Simulation summary

When Li4Ca2MgSi2N6 (space group C2/m) is calculated with HSE06, the computed electronic band gap is 4.59 eV. We ran r²SCAN+rVV10 on ordered Hg0.5Zn0.5Te (space group I-42d) and found that its computed electronic band gap is 0.59 eV. When BeWO4 (space group F-43m) is calculated with HSE06, the computed electronic band gap is 6.31 eV. When K4Bi3SbO12 (space group P-1) is calculated with HSE06, the computed electronic band gap is 2.80 eV. We ran r²SCAN+rVV10 on HfTiMoO7 (space group P21/m) and found that its computed electronic band gap is 2.37 eV. When VAl4 (space group P21/m) is calculated with r2SCAN, the computed electronic band gap is 0.00 eV. We ran HSE06 on Ag2BeSiO4 (space group I-42d) and found that its computed electronic band gap is 3.12 eV. As measured, BiO2 (C2/c) has a band gap of 2.0 eV (powder). When BiO2 (space group F-43m) is calculated with HSE06, the computed electronic band gap is 0.49 eV.